formula, space group, system, method, remark, result, experiment
Hf4InSnN2, "P-6m2, no. 187", -, r²SCAN+SOC, -, volume 16.6 Å³/atom, -
Ba2SH2, "P-3m1, no. 164", at a pressure of 4.5 GPa, SevenNet-0 (machine-learned potential), -, volume 23.4 Å³/atom, -
Rb2BeO2, "I4/mmm, no. 139", -, BEEF-vdW, -, hole mass (harmonic mean over directions) 2.699 m_e; shear modulus (Hill average) 9.83 GPa; Young's modulus (Hill average) 26.02 GPa; elastic constant C11 36.87 GPa; elastic constant C12 13.28 GPa, -
HfV4W, "F-43m, no. 216", keeping the TiV4W lattice, PBEsol+SOC, -, theoretical band gap 0.00 eV, -
BaSrCa2Li, "P4/mmm, no. 123", -, HSE12, -, density of states within about 0.2 eV of the Fermi level 1.052 states/eV per atom, -
BeHg2Zn2Se5, "I-4m2, no. 119", uniaxially strained by -1.2% along [100], r²SCAN+rVV10, -, theoretical band gap 0.77 eV, -
zinc-blende GaN, F-43m, -3% biaxial strain in the (110) plane, RS-DDH, -, theoretical smallest direct gap 3.227 eV, "unstrained GaN (zincblende, F-43m): band gap 3.28 eV (0 K)"
NaMgAsO4, "I-4, no. 82", -, r²SCAN+D3(BJ)-ATM, without LO-TO splitting, highest zone-center phonon 853 cm-1, -
B3P2N, "P3m1, no. 156", -, LDA, -, volume 9.5 Å³/atom, -
K4NiP2S8, "P-1, no. 2", -, PBEsol, -, formation energy -0.86 eV/atom, -
Na2AgScCl6, "R-3, no. 148", -, LDA, -, formation energy -1.86 eV/atom, -
In4CN2O, "I-42m, no. 121", -, r2SCAN, -, formation energy -0.22 eV/atom, -
GaAl4P2As3, "I-4m2, no. 119", uniaxially strained by +0.75% along [110], PET-OMat-S (machine-learned potential), -, "energy relative to the unstrained cell 0.348 meV/atom; uniaxial stress, positive in tension 0.629 GPa", -
Ga4PAsSb2, "Pmm2, no. 25", uniaxially strained by +0.75% along [010], PBEsol, -, lowest optical phonon at the zone centre (negative if imaginary) 54.08 cm⁻¹, -
Ti3MoSi2, Cmmm, -, r2SCAN, -, density of states within about 0.2 eV of the Fermi level 0.801 states/eV per atom, -
NbAuLi, "Cmme, no. 67", at a pressure of 12 GPa, SG4, -, density of states within about 0.2 eV of the Fermi level 0.515 states/eV per atom, -
Ga4AlN2As3, "R3m, no. 160", -, PET-MAD-S 1.6 (machine-learned potential), -, bulk modulus 90 GPa, -
CsK2Br3, "Immm, no. 71", -, rev-vdW-DF2, -, volume 40.7 Å³/atom, -
VRh, "Cmcm, no. 63", -, TM, -, formation energy -0.38 eV/atom, -
HfSn2C3, P3m1, -, r2SCAN, -, volume 16.0 Å³/atom, -
gamma′-gallium(II) selenide, -, at a pressure of 3 GPa, r²SCAN0, -, theoretical band gap 2.43 eV, "GaSe (layered bulk, P-6m2) at ambient pressure: band gap 2.1 eV (photoluminescence)"
FeCd2Ag, "P4/mmm, no. 123", -, r2SCAN, -, volume 17.5 Å³/atom, -
Mg3ZnSTe3, "Pmm2, no. 25", -, SevenNet-0 (machine-learned potential), -, formation energy -0.91 eV/atom, -
Au2P2Se3S, "P1, no. 1", -, r²SCAN+D3(BJ), -, volume 23.1 Å³/atom, -
RbNaAuSb, "Ama2, no. 40", -, r2SCAN, -, formation energy -0.52 eV/atom, -
Ba3InO, "Pm-3m, no. 221", -, HSE06, -, lowest optical phonon at the zone centre (negative if imaginary) 45.50 cm⁻¹, -
PbTi2SnO6, "Amm2, no. 38", under biaxial strain of +1.2% in the (001) plane, SevenNet-0 (machine-learned potential), -, volume 14.2 Å³/atom, -
MgYCu4, "F-43m, no. 216", -, MACE-MPA-0 (machine-learned potential), without LO-TO splitting, highest zone-center phonon 224 cm-1, -
ZrVSi, "P4/nmm, no. 129", -, SCAN, -, volume 16.2 Å³/atom, volume 16.41 Å³/atom (diffraction)
Ca3S2Se, "P-3m1, no. 164", -, LDA, doubtful: it includes the strain energy of another functional's geometry, formation energy -2.39 eV/atom, -
delafossite cuprous aluminate, "R-3m, no. 166", -, r2SCAN, -, theoretical band gap 2.25 eV, -
V2AgCu, "P4mm, no. 99", -, rev-vdW-DF2, -, formation energy 0.21 eV/atom, -